A-type O3Y2 by vdW-DF2 => cell volume per atom 14.4 Å³/atom [expt.: O3Y2 (Ia-3): volume = 15.07 Å³/atom (298 K, diffraction)]
F4N2V in P-1 by rVV10 (remark: doubtful) => cell volume per atom 15.3 Å³/atom
VZr2 in P6/mmm by DFT-HSE06 => cell volume per atom 20.2 Å³/atom
MnP-type WP in Pnma, -2% uniaxial strain along [100] by DFT-PBEsol => average DOS within approximately ±0.2 eV of the Fermi level 0.403 states/eV per atom, total energy per atom referenced to zero strain 5.162 meV/atom, axial stress under uniaxial loading (tensile positive) -5.930 GPa
BeCuInSe3 in Cm by MVS => electron effective mass 0.19 m_0
ordered Cd0.25Hg0.25Zn0.5Se0.75Te0.25 in P1 by DFT-PBEsol => E_form -0.47 eV per atom
CGe4Sn in I-4m2, -0.75% equibiaxial strain in (001) by DFT-r2SCAN => calculated energy gap 0.00 eV
Br3FHNa5 in Cm by DFT-HSE06 => calculated energy gap 4.81 eV
Ca2MgRh3 in R-3m by PET-OMat-S (machine-learned potential) => cell volume per atom 19.0 Å³/atom
Lu in P63/mmc, +3% equibiaxial strain in (11-20) by DFT-PBEsol => room-temperature resistivity 45.6 uOhm cm [expt.: unstrained Lu (P63/mmc): resistivity = 58.2 μΩ cm (polycrystal, 295 K, handbook value)]
rock-salt TiC in Fm-3m, -1.5% uniaxial strain along [001] by DFT-r2SCAN => cell volume per atom 10.0 Å³/atom [expt.: unstrained TiC (Fm-3m): volume = 10.13 Å³/atom (diffraction)]
NbCu in P4/mmm by DFT-r2SCAN => elastic constant C13 136.7 GPa, elastic constant C33 248.5 GPa, elastic constant C44 105.9 GPa, polycrystalline Poisson's ratio ν (Hill average) 0.358, isotropic aggregate VP 5.295 km s⁻¹, polycrystalline shear wave velocity 2.490 km s⁻¹
Ga6NbTi in P4/mmm by DFT-HSE06 => calculated energy gap 0.00 eV
NbVMo2 in P4/mmm by AM05 => calculated energy gap 0.00 eV
C2INO in P-1 by DFT (LDA) => cell volume per atom 18.8 Å³/atom
Ba2BiLaO6 in R-3 by DFT-HSE06 => calculated direct band gap 3.987 eV [expt.: Ba2BiLaO6 (C2/m): band gap = 1.6 eV (optical absorption)]
ZnAl2SnN4 in Pm by DFT-HSE06 => lattice constant a 5.266 Å, b-axis length 3.236 Å, c lattice constant 5.583 Å, density ρ 5.133 g cm⁻³, average nearest-neighbour interatomic distance 1.917 Å, conventional-cell β 90.01 °
AuCaSb in P63mc by PET-OMat-S (machine-learned potential) => elastic constant C44 25.48 GPa, polycrystalline Poisson's ratio ν (Hill average) 0.276, isotropic aggregate VP 3.134 km s⁻¹, polycrystalline shear wave velocity 1.744 km s⁻¹, elastic-constant Debye temperature TD 196.6 K
AlAs3Ga2 in P-3m1 by MS1 => E_form -0.08 eV per atom
NiSiZr in I4/mmm by DFT-r2SCAN => cell volume per atom 15.1 Å³/atom
CsCl-type FeSi by HISS => cell volume per atom 9.7 Å³/atom
ordered Hf1.5Ti0.5Pd in P4mm by DFT-PBEsol => room-temperature resistivity 19.4 uOhm cm
K2TeBr3Cl3 in Cm by PBEsol+D3(BJ) => cell volume per atom 27.8 Å³/atom
BaAg2InSn in I-4m2 by DFT (LDA) => average DOS within approximately ±0.2 eV of the Fermi level 0.555 states/eV per atom
AlIn3P4 in P-43m by DFT-HSE06 => calculated direct band gap 2.059 eV [expt.: AlIn3P4 (alloy, P63mc): band gap = 2.05 eV (nanostructure, 300 K, cathodoluminescence)]
HRbS in P21/m, in the CsHS lattice by HSEsol => calculated energy gap 3.86 eV
Nb5Si in Cmmm by DFT-PBEsol => wavenumber of the lowest-lying optical phonon at the Brillouin zone centre (negative if imaginary) 90.92 cm^-1
Hf2Ni2AlSb in I-42d by DFT-PBEsol (remark: doubtful) => harmonic mean of the directional hole effective masses 0.657 m_0
Ca2Ni3 in P-3m1 by PET-OMat-S (machine-learned potential) => wavenumber of the lowest-lying optical phonon at the Brillouin zone centre (negative if imaginary) 86.97 cm^-1
TaNbTi2C3 in R3m by PET-MAD-S 1.6 (machine-learned potential) (remark: doubtful: the cell is unstable against strain in DFT) => elastic constant C44 12.10 GPa, polycrystalline Poisson's ratio ν (Hill average) 0.381
Cu4IrMg2Pt in I4/mmm by MS-B86bl => calculated energy gap 0.00 eV
wurtzite AlSb, +1.5% equibiaxial strain in (0001) by PBEsol+D3 => total energy per atom referenced to zero strain 4.541 meV/atom, average in-plane stress (σxx + σyy)/2 (tensile > 0) 1.788 GPa